DFT results

Task: estimate the DFT (PBEsol) result for Al3GaP2As2 (Amm2) (+1.6% uniaxial strain along [100], other dimensions held).
Answer: energy relative to the unstrained structure 2.450 meV/atom and axial stress under uniaxial loading (tensile positive) 2.248 GPa

Q: What does AM05 give for W4TiC5 (Amm2)?
A: The electronic density of states near the Fermi level (within about 0.2 eV) is 0.552 states/eV per atom.

Task: estimate the DFT (PBEsol) result for SrHfV2O8 (C2/m) (-0.75% uniaxial strain along [001]) (remark: without LO-TO splitting).
Answer: maximum zone-center phonon frequency (no LO-TO splitting) 962 1/cm

Task: estimate the MS2 result for NbHfC (P3m1).
Answer: electronic density of states near the Fermi level (within about 0.2 eV) 0.972 states/eV per atom and mean Fermi velocity ⟨v_F⟩ 2.873 10⁵ m/s

Task: estimate the DFT (r2SCAN) result for Li2MgHgF6 (R3) (+3% uniaxial strain along [0001]).
Answer: calculated band gap E_g 3.6 eV

Task: estimate the hybrid DFT (HSE06) result for TiRuRh2 (P4/mmm) (remark: without LO-TO splitting).
Answer: maximum zone-center phonon frequency (no LO-TO splitting) 224 1/cm

Task: estimate the BEEF-vdW result for Hf3GeO8 (Pmmm).
Answer: ΔE_f -3.0 eV per atom

Task: estimate the DFT (r2SCAN) result for IrSi2 (Pnnm).
Answer: ΔE_f -0.4 eV per atom

Task: estimate the DFT (PBEsol) result for La2Rh3Ge (R-3m) (-3% biaxial strain in the (0001) plane).
Answer: electronic density of states near the Fermi level (within about 0.2 eV) 0.572 states/eV per atom, energy relative to the unstrained structure 23.95 meV/atom and mean in-plane stress (negative in compression) -7.195 GPa

Q: What does hybrid DFT (HSE06) give for ordered Cd0.5Zn0.5Te (P3m1)?
A: The calculated band gap E_g is 1.7 eV.

Q: What does PET-OMAD-S (machine-learned potential) give for δ′-niobium nitride (at 10 GPa)?
A: The stiffness matrix element C44 is 213.9 GPa, the Voigt-Reuss-Hill Poisson ratio ν_VRH is 0.267, the polycrystalline P-wave velocity is 8.193 km s⁻¹, the aggregate shear-wave velocity V_S is 4.621 km s⁻¹ and the Debye temperature (elastic) is 707.6 K.
When NbN (hexagonal epsilon-NbN, P63/mmc) at ambient pressure is measured, the Poisson's ratio is 0.272 (ceramic, 300 K, ultrasonic interferometry), the longitudinal speed of sound is 8.77 km/s (ceramic, 300 K, ultrasonic interferometry) and the transverse speed of sound is 4.91 km/s (ceramic, 300 K, ultrasonic interferometry). When NbN (phase not stated) at ambient pressure is measured, the Debye temperature is 309 K.

Task: estimate the DFT (LDA) result for hcp silver (P6_3/mmc).
Answer: lowest zone-center optical phonon frequency (negative if imaginary) 71.11 1/cm

Q: What does rVV10 give for Bi3AsO4F4 (P1)?
A: The ΔE_f is -1.8 eV per atom.

Task: estimate the SevenNet-0 (machine-learned potential) result for K3Cd2Cl7 (I4/mmm) (on the lattice of Rb3Cd2Cl7).
Answer: lowest zone-center optical phonon frequency (negative if imaginary) -33.88 1/cm

Q: What does DFT (r2SCAN) give for LiVS3 (Cm)?
A: The V/N is 23 Å³/atom.

Q: What does mBEEF give for Ni4BP (P4/mmm)?
A: The ΔE_f is -0.3 eV per atom.

Task: estimate the vdW-DF3-opt2 result for CuGaGe (F-43m).
Answer: lowest zone-center optical phonon frequency (negative if imaginary) 138.2 1/cm

Task: estimate the hybrid DFT (HSE06) result for ordered Ti0.5Hf0.5Ga3 (P4/mmm) (remark: doubtful).
Answer: electronic density of states near the Fermi level (within about 0.2 eV) 0.401 states/eV per atom

Q: What does hybrid DFT (HSE06) give for V2Cu (Fmmm)?
A: The V/N is 13 Å³/atom.

Task: estimate the HSE06+D3(BJ) result for Ta2Se (P4/nmm).
Answer: V/N 17 Å³/atom
Measurements on it find a volume of 18.67 Å³/atom (diffraction).

Q: What does hybrid DFT (HSE06) give for In2S3 (R-3c) (-3% biaxial strain in the (11-20) plane)?
A: The lowest zone-center optical phonon frequency (negative if imaginary) is 62.98 1/cm.

Q: What does DFT (LDA) give for ordered MgS0.2Se0.8 (Immm)?
A: The V/N is 19 Å³/atom.

Task: estimate the DD-RSH-CAM result for ScS2 (C2/m).
Answer: calculated lowest direct band-gap energy E_dir 2.898 eV

Q: What does hybrid DFT (HSE06) give for molybdenum diboride (Pmmn)?
A: The ΔE_f is -0.4 eV per atom.
In experiments on MoB2 (phase not stated), the formation enthalpy is -23 kcal/mol (298 K).